Calculations on Rb3ClI2 [P-3m1, no. 164] with PBEsol yield a volume of 43.5 Å³/atom.

With HSE06, we obtain for Mo2TiTa3 [P4/mmm, no. 123] a volume of 16.9 Å³/atom.

With PET-OMat-S (machine-learned potential), we obtain for RhRb3H6 [Fm-3m, no. 225] a volume of 17.0 Å³/atom.

Calculations on ZnLaPO [R-3m, no. 166] (-1.5% [11-20] uniaxial strain) with PBEsol yield a volume of 17.8 Å³/atom.

With r²SCAN+D3(BJ)-ATM, we obtain for MgCdHg2S4 [Pm] a volume of 24.7 Å³/atom.

Calculations on moissanite-6H (SiC) ((11-20)-plane biaxial strain: +1%) with GFN1-xTB (tight binding) yield a volume of 11.5 Å³/atom. Experimentally, unstrained SiC (6-layer polytype, P63mc) has a volume of 10.36 Å³/atom (diffraction).

With Stillinger-Weber (force field), we obtain for Zn3S2Se [Imm2, no. 44] a volume of 21.0 Å³/atom.

With SCAN+rVV10, we obtain for BaMg4Sn2Si [P4/mmm] a volume of 25.8 Å³/atom.

Calculations on Cu2Sc2Sr3O5Se2 [I4/mmm, no. 139] with HSE06 yield a volume of 16.1 Å³/atom.

Calculations on TiBaO3 [R-3, no. 148] with PBEsol yield a volume of 14.0 Å³/atom. In the lab, TiBaO3 (R3m) shows a volume of 12.84 Å³/atom (diffraction).

Calculations on LaAuGa6 [P4/mmm] (at 10 GPa) with PET-OMAD-S (machine-learned potential) yield a volume of 17.4 Å³/atom.

With r2SCAN, we obtain for CoPdO2 delafossite (+1.5% [0001] uniaxial strain) a volume of 10.3 Å³/atom.

Calculations on Ru3W [I4/mmm, no. 139] with PBEsol yield a volume of 13.9 Å³/atom.

Calculations on Mg2Si2P3As [C2, no. 5] with PBEsol yield a volume of 21.3 Å³/atom.

With r2SCAN, we obtain for Al2PdZr2 [P4/mbm, no. 127] a volume of 18.4 Å³/atom.

Calculations on InLi2BS4 [I-4, no. 82] with PET-OMat-S (machine-learned potential) yield a volume of 19.1 Å³/atom.

Calculations on Zn2STe [P3m1, no. 156] with CHGNet 0.3.0 (machine-learned potential) yield a volume of 24.8 Å³/atom.

Calculations on Zn5SSe4 [R3m] (+1.2% biaxial strain in the (11-20) plane) with PBEsol yield a volume of 22.0 Å³/atom.

With PBEsol, we obtain for LuKCs2Cl6 [Fm-3m, no. 225] a volume of 33.2 Å³/atom.

With r2SCAN, we obtain for Cd2BN2Cl [C2/c] a volume of 17.4 Å³/atom.

Calculations on B2AsSb [R3m, no. 160] ((0001)-plane biaxial strain: +2.4%) with TM yield a volume of 16.3 Å³/atom.

With GFN1-xTB (tight binding), we obtain for wurtzite AlP [P63mc] (+0.8% biaxial strain in the (0001) plane) a volume of 21.8 Å³/atom.

Calculations on Y2C3N6 [C2/m] (-3% biaxial strain in the (001) plane) with PET-OMAD-S (machine-learned potential) yield a volume of 11.9 Å³/atom.

Calculations on CsK2At3 [P-3m1] with HSE06 yield a volume of 53.7 Å³/atom.